First-principles data

Task: estimate the OFR2 result for tetragonal NbAgSi2 [P4/nmm].
Answer: enthalpy of formation -0.23 eV atom⁻¹

Q: What does r²SCAN give for tetragonal V3Cr5 [P4/mmm]?
A: The cell volume per atom is 11.9 Å3/atom.

Experimentally, unstrained Ti2Sn (P63/mmc) has a = 4.653, c = 5.7 Å (diffraction).
Q: What does r²SCAN give for hexagonal Ti2Sn [P63/mmc] (biaxially strained by -2.4% in the (10-10) plane)?
A: The c-axis lattice parameter is 5.486 Å, the theoretical density is 6.752 g/cc, the mean distance to the closest neighbouring atom is 2.723 Å, the shortest Sn–neighbor distance in the first coordination shell is 2.713 Å, the distance from Sn to its farthest first-shell neighbor is 3.101 Å and the (10-10) out-of-plane strain is 1.690 %.

Task: estimate the PET-OMat-S (machine-learned potential) result for C15b MgLuNi4.
Answer: enthalpy of formation -0.43 eV atom⁻¹

Q: What does r2SCAN+D3(BJ) give for triclinic C6H8B2O4 [P-1] (biaxially strained by +1.2% in the (010) plane)?
A: The conduction-band effective mass is 1.30 m_0.

Task: estimate the r2SCAN+rVV10+SOC result for orthorhombic K3NbSe2Te2 [Fmm2].
Answer: enthalpy of formation -1.12 eV atom⁻¹

Q: What does r²SCAN give for GeC2N4 [Pn-3m]?
A: The cell volume per atom is 23.0 Å3/atom.

Task: estimate the mBEEF result for MnGa2Al6 [P-62m] (-1% uniaxial strain along [0001]).
Answer: calculated band gap 0.00 eV

Q: What does r2SCAN+rVV10 give for trigonal ordered NbS0.5Se0.5Te [P3m1] (lattice parameters set to Mo2SSeTe2 values)?
A: The electronic density of states near the Fermi level (within about 0.4 eV) is 0.849 states/eV per atom.

Q: What does SevenNet-l3i5 (machine-learned potential) give for rhombohedral MgSc2HfO6 [R-3]?
A: The elastic stiffness coefficient c44 is 39.86 GPa, the polycrystalline Poisson's ratio ν (Hill average) is 0.265, the isotropic aggregate VP is 6.283 km s⁻¹, the S-wave velocity of the polycrystalline material is 3.550 km s⁻¹ and the θD^el is 508.7 K.

Q: What does PET-OMat-S (machine-learned potential) give for tetragonal CrPt2Al [P4/mmm] (lattice parameters set to CrPt2Ga values)?
A: The isotropic shear modulus μ (Hill approximation) is 73.50 GPa, the Young's modulus (Voigt–Reuss–Hill average) is 190.8 GPa, the polycrystalline Poisson's ratio ν (Hill average) is 0.298, the isotropic aggregate VP is 4.434 km s⁻¹, the S-wave velocity of the polycrystalline material is 2.378 km s⁻¹ and the θD^el is 320.7 K.

Task: estimate the GGA-PBEsol result for hexagonal BaCaNH [P63mc].
Answer: conduction-band effective mass 2.73 m_0

Q: What does LDA give for monoclinic ordered SbGaSe1.5Te1.5 [P2/m]?
A: The electronic density of states near the Fermi level (within about 0.2 eV) is 0.350 states/eV per atom.

Q: What does r²SCAN give for Li2CaAg2P2 [R-3m] (-1.6% biaxial strain in the (10-10) plane)?
A: The calculated band gap is 0.00 eV.

Task: estimate the GGA-PBEsol result for TiPdPb [F-43m].
Answer: cell volume per atom 20.1 Å3/atom

Task: estimate the HSE result for orthorhombic CaLaNi2Si4 [Amm2].
Answer: enthalpy of formation -0.71 eV atom⁻¹